We ran PBEsol+D3(BJ) on wurtzite GaSb in P6₃mc, #186 (remark: doubtful: the gap is so narrow that the bands may be crossed or inverted) and found that its calculated lowest direct band-gap energy E_dir is 0.127 eV. Measurements on GaSb (P63mc) find a band gap of 0.84 eV (nanostructure, monochromated valence EELS onset).
We ran HSE06@PBE on Li2BiNbO6 in R-3 and found that its calculated lowest direct band-gap energy E_dir is 2.984 eV.
We ran HSE06@PBE on the (010) surface plane of orthorhombic Ag₂S in Cmcm, #63 (14.8 Å film) and found that its calculated lowest direct band-gap energy E_dir is 2.216 eV. Experimentally, bulk Ag2S (P21/c) has a band gap of 1.14 eV.
We ran PBE on the (0001) surface plane of trigonal SnO₂ in P3₂21, #154 (8.3 Å film) and found that its calculated lowest direct band-gap energy E_dir is 1.571 eV. In experiments on SnO2 (P42/mnm), the band gap is 3.6 eV (n-type).